Compound & Space group & System & Theory & Remark & Highest-frequency Γ mode without LO–TO splitting [cm-1] & expt. \\
\hline
CaPd7 & Fm-3m & - & DFT (PBEsol) & without LO-TO splitting & 268 & - \\
YScF6 & Fm-3m & - & DFT (PBEsol) & without LO-TO splitting & 611 & - \\
trigonal BaCaCd$_{2}$Ag$_{2}$ intermetallic & P$\bar{3}$m1 & - & HSE06 hybrid DFT & without LO-TO splitting & 160 & - \\
cubic CaHe$_{2}$TiF$_{6}$ & Fm$\bar{3}$m & in the unit cell of CaHe$_{2}$ZrF$_{6}$ & r2SCAN meta-GGA & without LO-TO splitting & 588 & - \\
tetragonal lithium silver aluminum sulfide (LiAgAl$_{2}$S$_{4}$) & I$\bar{4}$ & in the unit cell of LiAgAl$_{2}$Se$_{4}$ & HSEsol & without LO-TO splitting & 389 & - \\
hexagonal TaRh$_{3}$ intermetallic & P6$_{3}$/mmc & - & MACE-MPA-0 (machine-learned potential) & without LO-TO splitting & 249 & - \\
Sr2Co3O5 & Immm & - & rigid-ion Morse (force field) & without LO-TO splitting & 594 & - \\
AgCu8 & I4/mmm & +0.8% biaxial strain in the (001) plane & PET-OMAD-S (machine-learned potential) & without LO-TO splitting & 250 & - \\
MgHfIr2 & Fm-3m & - & DFT (PBEsol) & without LO-TO splitting & 312 & - \\
tetragonal Ni$_{5}$SiAs & P4/mmm & +1% uniaxial strain parallel to [001] & DFT (PBEsol) & without LO-TO splitting & 327 & - \\
antiperovskite SnCa$_{3}$O & Pm$\bar{3}$m & +1.5% (111) biaxial strain, out-of-plane dimension fixed & rev-vdW-DF2 & without LO-TO splitting & 316 & - \\
zinc blende cadmium telluride & - & - & DFT (PBEsol) & without LO-TO splitting & 142 & highest zone-centre phonon = 141 cm⁻¹ (Raman scattering) \\
trigonal SnHfSe$_{2}$Te$_{2}$ & P$\bar{3}$m1 & - & rVV10 & without LO-TO splitting & 223 & - \\
cubic Ni$_{7}$Cu intermetallic & Fm$\bar{3}$m & - & HSE06 hybrid DFT & without LO-TO splitting & 290 & - \\
monoclinic K$_{2}$GeBr$_{4}$ & C2/m & +0.5% biaxial strain parallel to (001) & r2SCAN meta-GGA & without LO-TO splitting & 147 & - \\
TaAu2 & I4/mmm & - & DFT-LDA & without LO-TO splitting & 155 & - \\
trigonal strontium copper magnesium phosphide (Sr$_{3}$Cu$_{2}$Mg$_{2}$P$_{4}$) & P$\bar{3}$m1 & - & PET-OMAD-S (machine-learned potential) & without LO-TO splitting & 340 & - \\
rhombohedral Pt$_{2}$NiAl$_{3}$ intermetallic & R3m & +1% biaxial strain parallel to (11$\bar{2}$0) & r2SCAN meta-GGA & without LO-TO splitting & 322 & - \\
hexagonal Al$_{4}$SiC$_{4}$ & - & +1.5% (0001) biaxial strain, out-of-plane dimension fixed & HSE06 hybrid DFT & without LO-TO splitting & 923 & - \\
BaS & P63/mmc & - & DFT (PBEsol) & without LO-TO splitting & 250 & BaS (Fm-3m): highest zone-centre phonon = 150 cm⁻¹ (infrared reflection TO mode) \\
Ba4CdTe5 & I4/mmm & - & r2SCAN meta-GGA & without LO-TO splitting & 158 & - \\
rhombohedral Ga$_{4}$InPAs$_{4}$ & R3m & at 2 gigapascals & PET-OMat-S+D3(BJ) (machine-learned potential) & without LO-TO splitting & 366 & - \\
NaLi2AuI4 & I-42m & - & WC & without LO-TO splitting & 312 & - \\
Mg3Sc3Cu2 & P-62m & - & HSE06 hybrid DFT & without LO-TO splitting & 283 & - \\
monoclinic Al$_{3}$InN$_{3}$As & Pm & at 16 gigapascals & PET-OMAD-S (machine-learned potential) & without LO-TO splitting & 796 & - \\
FeB-type titanium monosilicide & Pnma & +1.6% biaxial strain parallel to (100) & PET-MAD-S 1.6 (machine-learned potential) & without LO-TO splitting & 429 & - \\
trigonal titanium tungsten vanadium carbide (TiWVC$_{3}$) & P3m1 & +0.5% biaxial strain parallel to (10$\bar{1}$0) & DFT (PBEsol) & without LO-TO splitting & 681 & - \\
cubic hafnium zirconium nitride (Hf$_{3}$ZrN) & Pm$\bar{3}$m & - & BEEF-vdW & without LO-TO splitting & 463 & - \\
tetragonal manganese(II) oxide & P4$_{2}$/mmc & - & DFT (PBEsol) & not the ground state; without LO-TO splitting & 629 & MnO (antiferromagnetic, rhombohedrally distorted rocksalt, Fm-3m): highest zone-centre phonon = 292 cm⁻¹ (single crystal, 5 K, far-infrared reflectivity) \\
Cd3HgSeTe3 & Amm2 & - & DFT (PBEsol) & without LO-TO splitting & 164 & - \\
AgPdH3 & P63/mmc & on the lattice of KPdH3 & r2SCAN meta-GGA & without LO-TO splitting & 1417 & - \\
monoclinic RuMgO$_{4}$F & C2/m & - & r2SCAN meta-GGA & without LO-TO splitting & 949 & - \\